{"formula": "ordered GeS0.5Se0.5", "sg": "R-3m", "xc": "rev-vdW-DF2", "remark": "doubtful: it includes the strain energy of another functional's geometry", "formation energy [eV per atom]": -0.3}
{"formula": "WO3", "sg": "P-421m", "xc": "SCAN", "formation energy [eV per atom]": -2.3, "lab value": "WO3 (P21/c): formation enthalpy -842.9 kJ/mol, or -2.184 eV/atom"}
{"formula": "ScY2Al2N5", "sg": "R3m", "xc": "DFT-PBE", "formation energy [eV per atom]": -1.3}
{"formula": "ScTi2V", "sg": "Pmm2", "xc": "DFT-PBEsol", "remark": "doubtful: it includes the strain energy of another functional's geometry", "formation energy [eV per atom]": 0.2}
{"formula": "Fe2Co4InPb", "sg": "R-3m", "xc": "DFT (LDA)", "remark": "doubtful: it includes the strain energy of another functional's geometry", "formation energy [eV per atom]": 0.3}
{"formula": "AuCuIn2", "sg": "P-3m1", "xc": "MS2", "remark": "doubtful: it includes the strain energy of another functional's geometry", "formation energy [eV per atom]": -0.1}
{"formula": "CuInSe2", "sg": "C2/m", "xc": "DFT-PBE", "formation energy [eV per atom]": -0.3, "lab value": "CuInSe2 (I-42d): formation enthalpy -200 kJ/mol, or -0.52 eV/atom"}
{"formula": "alpha-GeSe", "xc": "rev-vdW-DF2", "formation energy [eV per atom]": -0.3, "lab value": "formation enthalpy -50.3 kJ/mol (298.15 K, fluorine combustion calorimetry)"}
{"formula": "Tl3Ga3Se5Te", "sg": "Cm", "xc": "PBEsol+D3(BJ)", "remark": "doubtful: it includes the strain energy of another functional's geometry", "formation energy [eV per atom]": -0.3}
{"formula": "Zn2Ge", "sg": "Fd-3m", "xc": "rev-vdW-DF2", "remark": "doubtful: it includes the strain energy of another functional's geometry", "formation energy [eV per atom]": 0.2}
{"formula": "LiLaSnP2", "sg": "Pmmm", "xc": "DFT-PBE", "formation energy [eV per atom]": -0.8}
{"formula": "ZrSi7C8", "sg": "Pm", "xc": "TPSS", "remark": "doubtful: it includes the strain energy of another functional's geometry", "formation energy [eV per atom]": -0.2}
{"formula": "Bi2Sb2S3Te3", "sg": "Cm", "xc": "DFT-PBE", "remark": "doubtful: it includes the strain energy of another functional's geometry", "formation energy [eV per atom]": -0.2}
{"formula": "Li3Ge", "sg": "Fm-3m", "xc": "DFT-PBE", "formation energy [eV per atom]": -0.3}
{"formula": "NbWCo6", "sg": "P-6m2", "xc": "DFT (LDA)", "formation energy [eV per atom]": -0.2}
{"formula": "Ti2Mo3Co3", "sg": "Amm2", "xc": "DFT-PBE", "formation energy [eV per atom]": 0.1}